- hexagonal Gd2O2S (space group P-3m1), (11-20) surface, 5.7 Å film: HSE03 total magnetic moment per atom 2.80 Bohr magnetons per atom
- MnFe7 (space group Cmmm), (010) surface, 5.9 Å film: r²SCAN (remark: doubtful: the cell isn't fully relaxed) total magnetic moment per atom 2.61 Bohr magnetons per atom
- (110)-oriented Sc2CoIn surface (space group P4/mmm), 8.9 Å slab: vdW-DF2 total magnetic moment per atom 0.05 Bohr magnetons per atom
- CuMnO2F2 (space group Cmmm): HSE total magnetic moment per atom 0.67 Bohr magnetons per atom
- (110)-oriented MnFe2Ge surface (space group F-43m), 4.0 Å slab: LDA total magnetic moment per atom 1.87 Bohr magnetons per atom
- Ba2CoVO6 (space group Fm-3m): PBEsol+SOC (remark: doubtful: the run may have ended in a false, metastable or unconverged electronic or spin state) total magnetic moment per atom 0.29 Bohr magnetons per atom
- Fe7Pt6 (space group R-3m): r²SCAN total magnetic moment per atom 1.68 Bohr magnetons per atom
- (11-20)-oriented VTlF2 surface (space group R-3m), 4.9 Å slab: HSEsol total magnetic moment per atom 0.70 Bohr magnetons per atom
- IrCoGe2 (space group Fm-3m), (110) surface, 8.5 Å film: optB86b-vdW+SOC total magnetic moment per atom 0.10 Bohr magnetons per atom
- PuPt (space group Cmcm): r²SCAN total magnetic moment per atom 2.64 Bohr magnetons per atom; vs experiment: saturation moment per atom = 0.11 μB (magnetisation)
- (11-20)-oriented PbMn2Cl6 surface (space group P-31m), 9.7 Å slab: r²SCAN+rVV10 total magnetic moment per atom 1.11 Bohr magnetons per atom
- (0001)-oriented MnFe4 surface (space group R-3m), 8.0 Å slab: r²SCAN total magnetic moment per atom 2.91 Bohr magnetons per atom